Computed values

B4As3N in P-43m
functional: DFT (PBE)
remark: doubtful: it includes the strain energy of another functional's geometry
alloy formation enthalpy from the F-43m parent compounds BN and BAs: 447.2 meV/atom

NbC (columbium carbide) in P-6m2, no. 187, on the lattice of MoC
functional: r2SCAN meta-GGA
ab-plane electron-phonon resistivity at room temperature: 43.92 micro-ohm cm
phonon-limited electrical resistivity ρ_c at room temperature: 41.04 micro-ohm cm
electron-phonon coupling parameter: 1.535
electronic mean free path at room temperature: 1.903 nm
experimental value: unstrained NbC (Fm-3m): resistivity 19 μΩ cm, resistivity 20 μΩ cm; unstrained NbC (NaCl type, Fm-3m): electron–phonon coupling constant 0.7 (by McMillan's formula, derived from measured Tc and Debye temperature)

rocksalt lead monoselenide, -2% uniaxial strain along [001]
functional: DFT-LDA
volume: 26.6 Å³ per atom
experimental value: unstrained PbSe (Fm-3m): volume 28.45 Å³/atom (120 K, diffraction)

ZnSe (zinc monoselenide), +2% biaxial strain in the (110) plane
functional: DFT (PBEsol)
arithmetic mean of the Voigt and Reuss shear moduli: 28.53 GPa
Young's modulus E in the Hill approximation: 73.65 GPa
strain energy per atom: 5.771 meV/atom
average in-plane stress (tensile positive): 2.313 GPa
Poisson's ratio (Hill): 0.291
experimental value: unstrained ZnSe (F-43m): shear modulus 29.1 GPa, Young's modulus 71 GPa (polycrystal); unstrained ZnSe (zinc blende, F-43m): Poisson's ratio 0.28

corundum-type gallium sesquioxide, at 6 GPa
functional: HSE06@PBE
theoretical minimum direct band gap: 4.926 eV
experimental value: Ga2O3 (corundum, R-3c) at ambient pressure: smallest direct gap 5.32 eV

δ-hafnium(III) nitride
functional: vdW-DF
volume: 12.1 Å³ per atom
experimental value: volume 11.53 Å³/atom (diffraction)

RbH in Fm-3m, on the lattice of KH
functional: DFT (PBE)
theoretical E_g: 2.77 eV

ordered AlP0.5As0.5 in R-3m, no. 166
functional: GFN1-xTB (tight binding)
wavenumber of the lowest-lying optical phonon at the Brillouin zone centre (negative if imaginary): 155.6 cm-1

ordered Hg0.5Zn0.5S in P3m1, no. 156
functional: DFT (PBE)
wavenumber of the lowest-lying optical phonon at the Brillouin zone centre (negative if imaginary): 38.41 cm-1

MgBe2N2 in P-3m1, no. 164, at 4.5 GPa
functional: GW (G0W0@PBEsol)
theoretical E_g: 5.73 eV

graphite (carbon) in P63/mmc, no. 194, at 8 GPa
functional: GFN1-xTB (tight binding)
volume: 7.4 Å³ per atom
experimental value: C (P63/mmc) at ambient pressure: volume 8.82 Å³/atom (diffraction)

KCdBi in P4/nmm, no. 129
functional: mBJ
remark: doubtful: the gap is so narrow that the bands may be inverted
CBM effective mass: 0.19 m₀

rutile SnO2 in P42/mnm, +2.25% biaxial strain in the (001) plane, other dimensions held
functional: rigid-ion Morse (force field)
strain energy per atom: 17.38 meV/atom
average in-plane stress (tensile positive): 9.725 GPa

ScInN2 in P-4m2, -2% biaxial strain in the (001) plane
functional: DFT-LDA
theoretical E_g: 1.26 eV

Zn2AuGe in F-43m, no. 216
functional: r2SCAN meta-GGA
volume: 16.7 Å³ per atom

ringwoodite (dimagnesium silicate), -1.6% biaxial strain in the (001) plane
functional: DFT (PBEsol)
wavenumber of the lowest-lying optical phonon at the Brillouin zone centre (negative if imaginary): 199.8 cm-1
lattice thermal conductivity at room temperature, averaged over x, y and z: 36.99 W/(m K)
lattice contribution to the thermal conductivity normal to the c axis at room temperature: 38.92 W/(m K)
lattice thermal conductivity parallel to c (300 K): 33.14 W/(m K)
direction-averaged lattice contribution to the thermal conductivity at room temperature with every element isotopically pure: 38.23 W/(m K)
experimental value: unstrained Mg2SiO4 (forsterite, Pnma): thermal conductivity 3.3 W/(m K) (ceramic), thermal conductivity 5.06 W/(m K), thermal conductivity 3.336 W/(m K) (ceramic)

MoTaNbC3 in I4mm, no. 107
functional: MACE-MPA-0 (machine-learned potential)
wavenumber of the lowest-lying optical phonon at the Brillouin zone centre (negative if imaginary): 107.5 cm-1

ScAu2 in I4/mmm
functional: DFT (PBE)
formation energy: -0.85 eV atom⁻¹
experimental value: formation enthalpy -250.2 kJ/mol, or -0.8644 eV/atom (high-temperature direct synthesis calorimetry)

Hf2TiN3 in P-3m1, no. 164, on the lattice of Hf2ZrN3
functional: rev-vdW-DF2
DOS within ~0.2 eV of E_F: 0.371 states/eV per atom

CdTe (cadmium(II) telluride)
functional: DFT (PBEsol)
polycrystalline P-wave velocity: 3.209 km/s
transverse sound velocity v_t of the polycrystalline aggregate: 1.544 km/s
Debye characteristic temperature from elastic data: 159.2 K
experimental value: longitudinal speed of sound 3.4 km/s (zincblende, 300 K), transverse speed of sound 1.7 km/s (zincblende, 300 K), Debye temperature 164 K (from elastic constants)

alpha-titanium in P63/mmc, no. 194, -3.6% biaxial strain in the (0001) plane, other dimensions held
functional: GFN1-xTB (tight binding)
strain energy per atom: 55.23 meV/atom
average in-plane stress (tensile positive): -15.65 GPa

BeSO4 (anhydrous beryllium sulfate) in I-4, no. 82
functional: DFT (PBEsol)
remark: without LO-TO splitting
highest Γ-point phonon frequency: 1093 cm-1

ZrTaCN in P4/mmm
functional: DFT (PBEsol)
ρ: 10.83 g/cm3
average nearest-neighbor distance: 2.233 Å
lattice constant a: 3.199 Å
lattice parameter c: 4.467 Å
avg. NN distance at the Zr site (6 neighbors): 2.252 Å

Ta2B in P-3m1
functional: DFT (PBEsol)
DOS within ~0.2 eV of E_F: 0.704 states/eV per atom
average band velocity magnitude at E_F: 4.012 10⁵ m/s
unscreened plasma energy averaged over polarisation directions: 5.027 eV
ħω_p,ab: 5.374 eV
Drude plasma energy ħω_p along the c axis: 4.250 eV
(ρλ)_avg over directions: 8.781 10⁻¹⁶ Ω m²